SrMgZn4P4 (No. 10); r2SCAN; energy of formation: -0.6 eV/atom
LiCu4Be (P-6m2); r2SCAN; volume: 13 Å³/atom
cubic Laves phase LaAl2 (Fd-3m); phonons alone in r2SCAN, at 300 K; mean free path of electrons at 300 K in r2SCAN: 4.1 nm
Sr2PtH4 (No. 139), temperature: 600, bands: hse06, carriers: electrons, doping: 20; strained cells' stresses (r2SCAN); longitudinal modulus, as AMSET was given it: 79 GPa
RbCuBeSe2 (I-4m2); r2SCAN; density: 4.85 g/cm³; energy above competing phases: 70 meV/atom; cohesive energy: 3.52 eV/atom
CsGeBrCl2 (No. 8); HSE06; calculated band gap: 1.7 eV
BiSCl (Pnma); r2SCAN+rVV10; volume: 27 Å³/atom; vs experimental value: volume 25.79 Å³/atom (diffraction)
Ta2AlC MAX phase (No. 194); phonons alone in r2SCAN, at 300 K; mean free path of electrons at 300 K in r2SCAN: 10.9 nm
scheelite-type bismuth arsenate; PBEsol; density: 7.64 g/cm³; vs experimental value: density 7.64 g/cm³ (tetrarooseveltite, scheelite type, from X-ray cell)
In3AsTe2Br2 (No. 156); r2SCAN+rVV10; calculated band gap: 0.9 eV
Ti3AlC (Pm-3m); r2SCAN; energy of formation: -0.7 eV/atom
LiMgBe3Al (No. 160); r2SCAN; density: 1.86 g/cm³; energy above competing phases: 128 meV/atom; cohesive energy: 2.98 eV/atom; states at Fermi level: 0.15 per eV per atom
Mg2P2Se6 (P21/c); HSE06; calculated band gap: 2.6 eV
K4ZnP2 (No. 166); r2SCAN+rVV10; lattice thermal conductivity in its worst direction at 300 K by the Boltzmann equation in r2SCAN: 1.42 W/(m K); share of the lattice thermal conductivity that is tunnelling between modes in r2SCAN with dispersion forces at 300 K: 9 %; mean width of the phonons, as a share of their frequency, in r2SCAN with dispersion forces at 300 K: 4.3 %; ratio of the best direction's lattice thermal conductivity to the worst's at 300 K by the Boltzmann equation in r2SCAN: 1.19; free path beyond which half of the heat is carried at 300 K by the Boltzmann equation in r2SCAN: 16.3 nm; mean lattice thermal conductivity with one isotope of each element at 300 K by the Boltzmann equation in r2SCAN: 1.61 W/(m K)
CdNiF6 (No. 149), temperature: 300; Boltzmann equation in r2SCAN+U; mean lattice thermal conductivity in r2SCAN at 300 K: 2.47 W/(m K)
ScZrBeAl3 (No. 166); PBEsol with the coupling to phonons; Sommerfeld coefficient γ: 15.40 mJ/(mol K²)
Ag4P2S7 (No. 15); a calculation of effective masses (r2SCAN on HSE06's structure, without spin-orbit coupling); distance from the holes' edge to the other spin's: 0.00 eV
Li3BiBr6 (No. 157); HSE06; calculated band gap: 4.2 eV
BaH2S2 (No. 36); HSE06; calculated least direct gap: 4.56 eV
KBO2 (potassium metaborate) (No. 167); HSE06, on the structure from r2SCAN+rVV10; electronic permittivity in HSE06: 2.30
Ca3BiBr3 (Pm-3m); r2SCAN+rVV10; density: 4.14 g/cm³; energy above competing phases: 19 meV/atom; cohesive energy: 3.81 eV/atom
AgCrTiS4 (No. 10); HSE06; calculated least direct gap: 0.65 eV
Zn(OH)2 (zinc hydroxide) (No. 19); r2SCAN+D4; density: 3.20 g/cm³; energy above competing phases: 4 meV/atom; vs experimental value: density 3.1 g/cm³
BaSrTi2O6 (BST50) (No. 25); r2SCAN; static permittivity: 102; vs experimental value: Ba0.5Sr0.5TiO3 (alloy, Pm-3m): static permittivity 1077 (RLC bridge at 1 kHz)
Mg2Zn2Ta2O9 (No. 165); r2SCAN+rVV10; density: 7.04 g/cm³; energy above competing phases: 13 meV/atom; cohesive energy: 6.04 eV/atom
GeSeS (No. 59); r2SCAN+rVV10; calculated Kane energy of the transition across the least direct gap: 0.42 eV; calculated height of the onset of absorption above the band gap: 0.83 eV
KSbTe2 (No. 166), temperature: 600, carriers: holes, doping: 19; derived from strained cells' stresses (r2SCAN+rVV10); speed of longitudinal sound: 3.3 km/s
Cs3SbTe3 (No. 160); r2SCAN+rVV10; volume: 46 Å³/atom
SrLa3Cd2 (No. 123); PBEsol; density: 6.41 g/cm³; states at Fermi level: 1.11 per eV per atom
LiTcSn4 (No. 140); r2SCAN+rVV10; share of sunlight that a flat surface absorbs: 49 %; plasmonic quality −ε1/ε2 at 633 nm: 0.00; reflectance at 633 nm: 44 %; transmittance of daylight through a film 10 nm thick: 22 %; contrast of the reflectance between polarisations at 633 nm: 6 points
HgSnBiSb (No. 164); r2SCAN; calculated band gap: 0.0 eV
Ho2AlSn2 (P4/mbm); a learned potential, at 300 K with vibrations, on a structure that the potential relaxed and DFT didn't; volume at 300 K with vibrations by a learned potential: 24.63 Å³ per atom